{"formula": "Cs2Sb3O(PO4)3", "sg": "P-1", "xc": "r2SCAN", "cell volume per atom [Å^3/atom]": 17.5, "measured": "volume 17.13 Å³/atom (302 K, diffraction)"}
{"formula": "Ir2MoAl", "sg": "No. 123", "xc": "r2SCAN", "cell volume per atom [Å^3/atom]": 14.1}
{"formula": "Sc2ZrAg", "sg": "No. 44", "xc": "r2SCAN", "cell volume per atom [Å^3/atom]": 21.9}
{"formula": "MnRh4Sn2", "sg": "No. 166", "xc": "r2SCAN", "cell volume per atom [Å^3/atom]": 16.6}
{"formula": "In7Ga2", "sg": "No. 162", "xc": "r2SCAN", "cell volume per atom [Å^3/atom]": 25.9}
{"formula": "Mg12PdIn3", "sg": "No. 123", "xc": "r2SCAN", "cell volume per atom [Å^3/atom]": 21.1}
{"formula": "Sr10Mg2Fe3Mo5O30", "sg": "No. 2", "xc": "r²SCAN+U", "cell volume per atom [Å^3/atom]": 12.3}
{"formula": "Cs2Cr2O7", "sg": "No. 15", "xc": "r2SCAN", "cell volume per atom [Å^3/atom]": 20.0}